Computed values

formula & symmetry & case & theory & cell volume per atom [Å³/atom] & experiment \\
\hline
tetragonal ZrO$_2$ & - & - & BEEF-vdW & 11.7 & volume 11.16 Å³/atom (diffraction) \\
Hf$_2$CoSb & P2$_1$/m & - & DFT (PBEsol) & 18.8 & - \\
YAsTe & Pnma & - & MS-PBEl & 25.4 & - \\
HfScRu & Pmmm & 1:1 superlattice & PET-OMAD-S (machine-learned potential) & 18.2 & - \\
CrFeSiGe & P4/nmm & 1:1 superlattice & MACE-MPA-0 (machine-learned potential) & 11.9 & - \\
Ba2AgIrS4 & C2/m & 1 + 1 superlattice & DFT-LDA & 24.0 & - \\
PtRhIn$_4$ & Pmmn & 2:2 superlattice & DFT (PBEsol) & 21.2 & - \\
ordered NaSr$_{0.5}$Ca$_{0.5}$Sb & P-4m2 & 2:2 superlattice & PET-MAD-S 1.6 (machine-learned potential) & 34.9 & - \\
ScCuSi & Pnma & - & DFT (PBEsol) & 15.2 & - \\
B2 RuAl & Pm-3m & - & rSCAN & 13.3 & volume 13.39 Å³/atom (diffraction) \\
Sc$_2$B & Fd-3m & - & DFT (PBEsol) & 20.2 & - \\
ordered Al$_{0.25}$In$_{0.25}$Ga$_{0.5}$As & Pm & 1:1 superlattice & CHGNet 0.3.0 (machine-learned potential) & 25.2 & - \\
AgAuSnO$_2$ & C2/c & - & SevenNet-l3i5 (machine-learned potential) & 17.2 & - \\
CdZn$_5$Se$_3$S$_3$ & R3 & 1:1 superlattice & Stillinger-Weber (force field) & 22.1 & - \\
YCo2Ge & Cmcm & - & SevenNet-0 (machine-learned potential) & 16.2 & - \\
CuSF & C2/m & - & r²SCAN+D3(BJ)-ATM & 14.5 & - \\
BaAg$_2$ZnSi & Imm2 & - & HSE06 hybrid DFT & 23.1 & - \\
Rb$_2$Pt$_3$S$_4$ & Fmmm & - & r2SCAN meta-GGA & 25.4 & volume 25.59 Å³/atom (diffraction) \\
WIr2Ga & P4/mmm & - & DFT (PBEsol) & 14.3 & - \\
ordered ScCu$_2$Al$_{1.5}$Ga$_{1.5}$ & P6/mmm & 1:1 superlattice & r2SCAN meta-GGA & 15.4 & - \\
Eu$_4$As$_2$O & I4/mmm & - & SevenNet-0 (machine-learned potential) & 25.9 & volume 26.57 Å³/atom (diffraction) \\
SnTe & P6$_3$/mmc & - & DFT (PBEsol) & 31.5 & SnTe (Fm-3m): volume 31.11 Å³/atom (diffraction) \\
Zn4TeSSe2 & I-4 & 1 + 1 superlattice & PET-OMat-S (machine-learned potential) & 24.1 & - \\
Fe$_2$Co$_4$ZnSi & P4/mmm & 1:1 superlattice & DFT-LDA & 10.5 & - \\